DFT results

* N5SrVZr2 (Pnma, no. 62): r²SCAN+rVV10 calculated E_gap 0.5 eV
* LaIBr (R3m): DFT-HSE06 calculated E_gap 0.8 eV
* YNb3O6 (R32): DFT-HSE06 calculated E_gap 2.1 eV
* Al9Mn2 (Amm2, no. 38): DFT-r2SCAN calculated E_gap 0.0 eV
* ordered Hg0.5Cd0.5S (I-42d, no. 122): evGW0 calculated E_gap 1.4 eV
* Ge3W5 (I4/mcm, no. 140): DFT-r2SCAN calculated E_gap 0.0 eV
* Fe4Os (Fmmm, no. 69): OFR2 calculated E_gap 0.0 eV
* MgSe4V2 (C2/m, no. 12): r²SCAN+rVV10 calculated E_gap 0.4 eV
* Cu12Fe17O40Ru (P-1, no. 2): DFT-r2SCAN calculated E_gap 0.2 eV
* BFeLaN3SrTi (P4/nmm, no. 129): DFT-PBEsol calculated E_gap 0.0 eV
* GaMgN3Zn2 (R3m, no. 160): DFT-HSE06 calculated E_gap 1.3 eV
* Mn2NbSb (I4/mmm): DFT-r2SCAN calculated E_gap 0.0 eV
* N4Sc2W (P2_1/c, no. 14): DFT-r2SCAN calculated E_gap 1.2 eV
* reidite (O4SiZr) (I4_1/a, no. 88): DFT-HSE06 calculated E_gap 6.0 eV [experiment: O4SiZr (amorphous): band gap = 6.0 eV]
* InSbSn2 (Pmma, no. 51): r²SCAN+rVV10 calculated E_gap 0.0 eV
* Pa2AsS (R-3m): DFT-r2SCAN calculated E_gap 0.0 eV
* FeMgO8Sn2Zn2 (P222_1, no. 17): r²SCAN+U calculated E_gap 0.7 eV
* CoGa3Li2Ni6 (I4/mmm, no. 139): DFT-r2SCAN calculated E_gap 0.0 eV
* MgTe (P4/nmm, no. 129), NM calculation: r²SCAN+rVV10 calculated E_gap 2.3 eV [experiment: MgTe (phase not stated): band gap = 3.49 eV]
* cubic O3PbZr: G0W0 with spin-orbit coupling calculated E_gap 3.2 eV
* MnCo4Si3 (P4/mmm): DFT-r2SCAN calculated E_gap 0.0 eV
* zircon-type O4ScV: DD-r²SCANH calculated E_gap 4.9 eV [experiment: optical gap = 3.49 eV (77 K, lowest band of the luminescence excitation spectrum)]
* ordered Cd0.75Zn0.25Cr2S4 (P6_3mc, no. 186): DFT-r2SCAN calculated E_gap 1.3 eV
* Sc2Ge2Te5 (C2/m): r²SCAN+rVV10 calculated E_gap 0.2 eV